DFT results

formula; symmetry; theory; V/N [Å³/atom]; experimental value
ordered W0.5Mo0.5Te2; C2/m; rev-vdW-DF2; 25.4; -
LaPt5; P6/mmm; DFT-r2SCAN; 18.7; volume 18.42 Å³/atom (diffraction)